First-principles data

| compound | space group | case | measured | theory | remark | result |
|---|---|---|---|---|---|---|
| PbSnSi₄Ge₆ | Cm, monoclinic | - | - | GFN1-xTB (tight binding) | - | average volume per atom 25.0 Å³/atom |
| MoWS₄ | Pmma, orthorhombic | - | MoWS4 (alloy, P63/mmc): band gap = 1.4 eV (photoluminescence at ambient conditions) | PBE+D3(BJ) | - | computed largest spacing between adjacent energy levels near the Fermi level 0.774 eV; computed energy gap between occupied and unoccupied states 0.774 eV |
| ZnCdCl₄ | C2/m, monoclinic | freestanding sheet, 2L | - | LDA | - | valence band maximum below the vacuum level 7.98 eV |
| (100) Pb₄S₃Te surface | C2/m, monoclinic | 21.3-Å-thick slab | - | PBE | - | valence band maximum below the vacuum level 5.13 eV |
| Zn₂Cd₄PtPd | Pmm2, orthorhombic | neutral palladium antisite on the zinc site (Pd_{Zn}) (next to 8 Cd, 2 Pt and 2 Zn), supercell size: 32 atoms, reference: pure elements | - | PBE | - | formation energy -0.78 eV |
| Cd2SSe | R-3m | neutral H interstitial, 28-atom cell, from the pure elements | - | PET-MAD-S 1.6 (machine-learned potential) | - | formation energy 0.68 eV |
| HfSnS₂Te₂ | P3m1, trigonal | - | - | PBE+D3(BJ) | - | cell length a 3.795 Å; lattice constant c 12.59 Å; mass density 6.518 g cm⁻³; average nearest-neighbor distance ⟨dNN⟩ 2.692 Å; avg. distance from Te to its 3 NNs 2.906 Å |
| TaNbN2 | Imm2 | (100) surface, 8.7 Å film | - | LDA | - | average nearest-neighbor distance ⟨dNN⟩ 2.126 Å; height difference between the highest and lowest nuclei in the film 7.143 Å; minimum nearest-neighbour distance 2.023 Å |
| VMgSbO₆ | Cm, monoclinic | - | - | PBEsol | - | conduction-band effective mass 3.64 m₀ |
| niobium | Im3̄m, cubic | substitutional zirconium atom (Zr_{Nb}), 1 out of 32 | - | r2SCAN | - | energy of substitution 0.36 eV |
| (112̄0) MoWN₂ surface | P3m1, trigonal | 8.8-Å-thick slab | - | PBE | - | average nearest-neighbor distance ⟨dNN⟩ 1.993 Å; height difference between the highest and lowest nuclei in the film 7.682 Å; minimum nearest-neighbour distance 1.934 Å |
| hafnium monosilicide | - | (100) slab, thickness ≈ 14 Å, Pd substituted for the outermost Hf | - | r2SCAN | - | work function φ 4.78 eV |
| (100) Sc₄YN₅ surface | C2/m, monoclinic | 13.9-Å-thick slab | - | PBE | - | valence band maximum below the vacuum level 3.84 eV |
| PdTa₂Se₆ | C2/m, monoclinic | neutral selenium-site vacancy (V_{Se}) (site 3 of 3), supercell size: 27 atoms, reference: pure elements | - | PET-MAD-S 1.6 (machine-learned potential) | doubtful: it includes the strain energy of another functional's geometry | formation energy 2.43 eV |
| tungsten disulfide | - | vanadium incorporated on the tungsten sublattice in a sheet, x_V = 25% | - | PBEsol | - | computed largest spacing between adjacent energy levels near the Fermi level 1.490 eV; computed energy gap between occupied and unoccupied states 0.000 eV |
| orthorhombic tridymite (SiO2) | C2221 | - | volume = 15.08 Å³/atom (diffraction) | BKS (force field) | - | average volume per atom 14.8 Å³/atom |
| ZrCs₂Br₃I₃ | R3m, rhombohedral | neutral cesium-site vacancy (V_{Cs}) (site 2 of 2), supercell of 36 atoms | - | PBE0 | doubtful: the k-mesh, or the interpolation on it, may be too coarse | computed largest spacing between adjacent energy levels near the Fermi level 2.798 eV |
| zinc-blende ZnSe | F-43m | (110) surface, 10.0 Å film | ionisation energy = 6.82 eV ((110) face, photothreshold) | HSE06 | - | valence band maximum below the vacuum level 6.29 eV |
| Co2NiSi6 | C2/m | Cu substituting for Ni, 1 in 4 | - | optB88-vdW | - | mean density of states in a window of roughly ±0.4 eV centred on EF 0.230 states/eV per atom |
| CaAl2Si2 | P-3m1 | (11-20) surface, 8.3 Å film | - | PBE | - | valence band maximum below the vacuum level 3.92 eV |
| InAl₃N₄ | P4̄3m, cubic | iron incorporated on the indium sublattice (Fe_{In}), 1 out of 4 | - | r2SCAN | - | computed largest spacing between adjacent energy levels near the Fermi level 2.109 eV; computed energy gap between occupied and unoccupied states 2.109 eV |
| NbScSe₂Te₂ | Pmn2₁, orthorhombic | - | - | rVV10 | - | mean density of states in a window of roughly ±0.4 eV centred on EF 0.424 states/eV per atom |
| Si₄Ge₃Sn | Pm, monoclinic | neutral silicon interstitial (Siᵢ), +0.75% biaxial strain in the (100) plane of the ordered structure, 32-atom supercell | - | HSE06 | doubtful | net spin magnetization integrated over the cell 0.251 Bohr magnetons; largest on-site spin moment 0.040 Bohr magnetons |
| GeSiO4 | P21/c | (010) surface, 6.6 Å film | - | rigid-ion Morse (force field) | - | surface energy 1.86 J m⁻² |
| (010) NiCoGeSi surface | Pmn2₁, orthorhombic | 10.5-Å-thick slab | - | optB86b-vdW | - | mean density of states in a window of roughly ±0.2 eV centred on EF 0.674 states/eV per atom |
| niobium dioxide | I4₁/a, tetragonal | - | - | PBE | - | average volume per atom 11.9 Å³/atom |
| ZnAg₂O₄ | I4₁/amd, tetragonal | neutral zinc-site vacancy (V_{Zn}), supercell of 28 atoms | - | PBEsol | - | average outward movement of the atoms coordinating the defect site 0.195 Å; max. displacement of host atoms 0.210 Å |
| Sn2Pt2S3Se5 | Pm | sheet, 2 layers | - | rVV10 | - | average nearest-neighbor distance ⟨dNN⟩ 2.545 Å; distance between the outermost atomic planes 9.157 Å; average spacing between adjacent layers 5.780 Å |
| In₄HgMgS₈ | F4̄3m, cubic | - | - | PBEsol | - | computed band gap 0.87 eV |
| zinc blende aluminum arsenide | F4̄3m, cubic | - | band gap = 2.2 eV (298 K) | HSE06 | - | computed largest spacing between adjacent energy levels near the Fermi level 2.163 eV; computed energy gap between occupied and unoccupied states 2.163 eV |
| Mo₄SSe₇ | Pm, monoclinic | neutral selenium-site vacancy (V_{Se}) (site 2 of 7), supercell size: 24 atoms, reference: pure elements | - | r²SCAN+rVV10 | doubtful: it includes the strain energy of another functional's geometry | formation energy 2.95 eV |
| zinc blende gallium phosphide | F4̄3m, cubic | - | longitudinal speed of sound = 6.3 km/s, transverse speed of sound = 3.75 km/s, Debye temperature = 436 K (calorimetric, low-temperature limit) | PBE+D3 | - | vL (polycrystal) 5.951 km/s; shear sound speed (polycrystalline) 3.523 km/s; elastic Debye temperature θD 422.2 K |